Calculated properties

| Compound | Space group | System | Functional | Result | measured |
|---|---|---|---|---|---|
| zinc(II) oxide (ZnO) | P4/mmm, #123 | under biaxial strain of +2.4% in the (001) plane, other dimensions fixed | LDA | calculated band gap 0.00 eV | unstrained ZnO (hexagonal): band gap = 3.3 eV (4 K, direct) |
| ordered Ga₀.₅Al₀.₅As₀.₅P₀.₅ | Pm, #6 | uniaxially strained by -4.5% along [010] | GLLB-SC | hole mass (harmonic mean over directions) 0.259 m_e | - |
| Ag3PO4 | C2/c | -2% biaxial strain in the (010) plane | LDA | mean electron effective mass 0.60 m_e | - |
| rock-salt lanthanum nitride | Fm3̄m, #225 | - | r2SCAN | volume 18.6 Å³/atom | volume = 18.50 Å³/atom (diffraction) |